First-principles data

Ta2Ru [C2/m], under uniaxial strain of +1.2% in the [100] direction by r2SCAN meta-GGA → longest center-to-vertex distance in the Ru coordination polyhedron 3.316 Å, mean lateral strain ε_lat -0.380 %
MnCo2Ge [Fm-3m] by SevenNet-l3i5 (machine-learned potential) → ΔHf -0.28 eV atom⁻¹ [lab value: formation enthalpy -127 kJ/mol (give or take 0.031, at 298 K, by direct synthesis calorimetry)]
Ge2H4O2SSe [Pc] by r2SCAN+D3(BJ)-ATM → calculated smallest valence-to-conduction band gap at the same k-point 3.029 eV
GaAlAs2 [P3m1] by evGW0@r2SCAN → calculated smallest valence-to-conduction band gap at the same k-point 1.840 eV
Sr4Ag3Sn [Pmm2], +3% equibiaxial strain in (001) by TM → D(E) averaged from about 0.2 eV below to about 0.2 eV above EF 0.743 states/eV per atom
Ta3W13 [Amm2], under uniaxial strain of +1% in the [010] direction by r2SCAN meta-GGA → lattice parameter a 6.367 Å, lattice parameter b 9.123 Å, c 9.010 Å, calculated density 18.61 g/cm³, mean distance to the closest neighbouring atom 2.748 Å, d_min(W–first shell) 2.724 Å
Mn2Rh3Sb [P-3m1], (0001) in-plane biaxial strain of +3%, no out-of-plane cell relaxation by DFT (PBEsol) → mean distance to the closest neighbouring atom 2.636 Å, d_min(Mn–first shell) 2.614 Å, longest center-to-vertex distance in the Mn coordination polyhedron 3.176 Å
FePt2Ni [P2/m] by DFT (PBEsol) → ΔHf -0.11 eV atom⁻¹